crystal, space group, system, theory, remark, result, measured
monoclinic Y₄AsSbBi₂, "P2/m, monoclinic", -, r2SCAN, -, atomic volume 29.4 Å^3/atom, -
orthorhombic AuCu₄Sn₃, "Pmm2, orthorhombic", -, PBEsol, -, atomic volume 17.7 Å^3/atom, -
Mg2ScTaO6, R3, +0.75% biaxial strain in the (0001) plane, r2SCAN, -, energy relative to the unstrained structure 1.398 meV/atom; avg. in-plane stress (+ = tension) 2.700 GPa, -
tetragonal HfTi₃Zn₄, "I4/mmm, tetragonal", -, HSE06, -, calculated band gap Eg 0.00 eV, -
KRbSrCd2S4, Cm, -, LDA, doubtful: it includes the strain energy of another functional's geometry, formation energy -1.24 eV/atom, -
orthorhombic GaAl₂B₂P₅, "Imm2, orthorhombic", -, r2SCAN, without LO-TO splitting, highest phonon wavenumber at q = 0 (without LO–TO splitting) 687 cm⁻¹, -
cubic ZrCu₄Al, "F4̄3m, cubic", -, PBEsol, -, compression modulus 151 GPa, -
corundum-type gallium(III) oxide, -, -, PET-OMat-S (machine-learned potential), -, atomic volume 10.1 Å^3/atom, "Ga2O3 (C2/m): volume = 10.44 Å³/atom (273 K, diffraction)"
InGa2BAs2P2, Cm, -, HSEsol+SOC, -, calculated band gap Eg 1.01 eV, -
ZnGePAs, Cm, -, r2SCAN, -, atomic volume 21.4 Å^3/atom, -
BeCuP, P63mc, -, PBEsol, -, elastic constant C44 20.55 GPa; Hill-averaged Poisson ratio 0.285; longitudinal wave velocity of the polycrystalline aggregate 5.806 km s⁻¹; polycrystalline transverse sound velocity 3.183 km s⁻¹; elastic Debye temperature θD 447.1 K, -
rhombohedral BiAlO₃, "R3c, rhombohedral", -, PBEsol, -, compression modulus 141 GPa, -